CsAlTiO4 (space group Pna21) by r2SCAN+rVV10 → cell volume per atom 18 Å^3/atom
TaNi2Os (space group P4/mmm) by r2SCAN meta-GGA → cell volume per atom 13 Å^3/atom
Ti3CdTlB4 (space group R3m) by r2SCAN meta-GGA → cell volume per atom 12 Å^3/atom
SrO2 (space group I4/mmm) by r2SCAN+U+rVV10 → cell volume per atom 14 Å^3/atom; vs measured: volume 13.76 Å³/atom (diffraction)